Compound & Space group & Theory & Result & lab value \\
\hline
Cs3PaNp2S6 & C2/m & r2SCAN+rVV10 & shortest Pa–S distance 2.77 Å; shortest Np–S distance 2.84 Å; shortest Cs–S distance 3.46 Å & - \\
Fe3Al & R-3m & r²SCAN & formation enthalpy -0.1 eV atom⁻¹ & Fe3Al (Fm-3m): formation enthalpy = -78 kJ/mol (assessed experimental data) \\
Cu$_3$NbNi$_4$O$_{12}$ & Im$\bar{3}$ & r2SCAN+U & absorption cross section per unit volume of a small sphere in water from 400 to 700 nm 12 μm²/μm³; absorption cross section per unit volume of a small sphere in water from 700 to 1350 nm 15 μm²/μm³ & - \\
Li3Mn2TaS6 & C2/m & r²SCAN & effective electron mass at 2° to the a direction 0.69 m0; electron mass parallel to the b-axis 0.89 m0; electron mass 2° off the ab-plane normal 2.2 m0 & - \\
AlInZn & Pm & r²SCAN & intensity reflection coefficient at 450 nm 80 %; intensity reflection coefficient at 550 nm 79 %; intensity reflection coefficient at 633 nm 77 %; intensity reflection coefficient at 650 nm 77 % & - \\
Pb$_3$S$_6$Tl$_2$U & C2/m & HSE06 & calculated band gap 1.8 eV & - \\
C$_{16}$H$_{32}$O$_4$ & P$\bar{1}$ & r2SCAN+rVV10 & conduction-band density-of-states effective mass 23 m0; effective density of states in the conduction band at 300 K 2.7e+21 cm^-3; gap to the next-higher conduction band 1.23 eV; effective mass (holes) 15 m0; hole DOS effective mass 13 m0; hole effective density of states (Nv) at 300 K 1.1e+21 cm^-3 & - \\
O$_4$Pd$_2$Sc & I4$_1$/a & r²SCAN & occupation n_4d per Pd atom 8.4; normalized first moment of the occupied Pd 4d projected density of states about E$_F$ -3.03 eV; occupation n_3d per Sc atom 1.1; normalized first moment of the occupied Sc 3d projected density of states about E$_F$ -3.53 eV; occupation n_2p per O atom 4.9; normalized first moment of the occupied O 2p projected density of states about E$_F$ -3.53 eV & - \\
NbO$_{24}$P$_6$V$_5$ & P1 & r2SCAN+U & average QTAIM atomic volume of Nb 9.0 Å^3; average QTAIM atomic volume of V 9.5 Å^3; average QTAIM atomic volume of P 2.8 Å^3; average QTAIM atomic volume of O 15.2 Å^3 & - \\
B$_{10}$NiTh$_2$ & Pbam & r²SCAN & G 165 GPa; Young's modulus E 393 GPa; Poisson ratio 0.19; volumetric mass density 7.94 g/cm^3; bulk modulus 213 GPa; elastic anisotropy (universal index) 0.25 & - \\
AuCa$_3$Pd$_2$ & Cmmm & r²SCAN & Im ε$_{inter}$ at ħω = 3 eV 4.3; Im ε$_{inter}$ at ħω = 5 eV 4.2 & - \\
SrAg2Zn2 & I4/mmm & r²SCAN & occupation n_4d per Ag atom 9.9; normalized first moment of the occupied Ag 4d projected density of states about E$_F$ -5.05 eV; occupation n_3d per Zn atom 10; normalized first moment of the occupied Zn 3d projected density of states about E$_F$ -7.47 eV & - \\